Computed values

MnFe₃ (Pmmn) / SevenNet-0 (machine-learned potential) (remark: without LO-TO splitting) / top optical phonon: 269 cm-1
SnGeSSe (Pm), +2.25% [100]/[001] shear strain / DFT (LDA) / energy relative to the unstrained cell: 0.959 meV/atom / shear stress: 0.603 GPa
Co₄Pt₅Cu (P4/mmm) / DFT (PBEsol) (remark: doubtful) / magnetocrystalline anisotropy (positive for an easy axis): 0.450 meV/atom / magnetocrystalline anisotropy per volume (positive for an easy axis): 5.547 MJ/m³
CoPd2Zn (P4mm), +1.5% biaxial strain in the (001) plane / DFT (r2SCAN) / mean in-plane stress, positive in tension: 1.606 GPa
Ni2PtAl3 (P3m1), +1% biaxial strain in the (10-10) plane / DFT (PBEsol) / density of states within about 0.2 eV of the Fermi level: 0.505 states/eV per atom / energy relative to the unstrained cell: 1.865 meV/atom / mean in-plane stress, positive in tension: 2.418 GPa
In₃Al₂Sb₂As₃ (Imm2), +2% (010) biaxial strain / DFT (r2SCAN) / computed smallest direct gap: 0.240 eV
WSi (P2₁3) / hybrid DFT (HSE06) / computed band gap: 0.00 eV
matlockite-type BaFI / PBEsol+D3 / volume: 27.5 Å³/atom; vs lab value: volume 28.74 Å³/atom (diffraction)
W₄S₂Se₅Te (P3m1) / GFN1-xTB (tight binding) (remark: doubtful) / mean electron mass: 0.56 m_e
LaAg₄Al₃ (R-3m) / OFR2 / density of states within about 0.2 eV of the Fermi level: 0.392 states/eV per atom
HgAlInS₂Te₂ (C2) / DFT (r2SCAN) / hole mass (harmonic mean over directions): 0.345 m_e
CsK2OCl (P4/mbm) / DFT (PBEsol) / lattice constant a: 7.116 Å / lattice constant c: 5.775 Å / density: 2.982 g/cm³ / mean distance to the nearest neighbour: 2.826 Å
SiSb₄Te₇ (P-3m1), +2.4% (0001) biaxial strain / hybrid DFT (HSE06) / computed band gap: 0.40 eV
ZrTi₃B₂ (P-1) / DFT (PBEsol) / density of states within about 0.4 eV of the Fermi level: 0.770 states/eV per atom
CrRu6Sn (P4/mmm) / PET-OMat-S (machine-learned potential) / energy of formation: 0.14 eV/atom
In2GaBAs4 (I-42m) / DFT (PBEsol) / volume: 22.5 Å³/atom